GW (G₀W₀@r2SCAN) gives BiTeSe (C2/m) a theoretical Eg of 0.70 eV.

HSE06 predicts that Sr₂MgN₂ (Ibam) has a theoretical Eg of 2.03 eV.

r²SCAN gives CaPd2Au5 (Pbam) a theoretical Eg of 0.00 eV.

HSE06 predicts that Sr₁₁Ir₄O₂₄ (I4₁/a) has a theoretical Eg of 0.60 eV.

HSE06 predicts that ZrSe₂Br₂ (C2/m) has a theoretical Eg of 1.92 eV.

HSE06 predicts that Fe(BC₄N₄)₂·2H₂O (I4̄2d) has a theoretical Eg of 3.51 eV.

HSE06 gives C₁₀H₁₂Br₂O₄ (P2₁/c) a theoretical Eg of 3.54 eV.

r²SCAN gives MgNi₃Si₂ (P6/mmm) a theoretical Eg of 0.00 eV.

HSE06 predicts that C₁₆H₁₃N₃O₃ (R3) has a theoretical Eg of 3.81 eV.

HSE06 gives BaFe(PO4)2 (C2/m) a theoretical Eg of 0.00 eV.

HSE06 predicts that Ba₂Si₂O₅(OH)₂·H₂O (Fdd2) has a theoretical Eg of 6.59 eV.

r²SCAN gives iron monoaluminide (Cm) a theoretical Eg of 0.00 eV. When FeAl (Pm-3m) is measured, the band gap is 0 eV (metallic, no gap).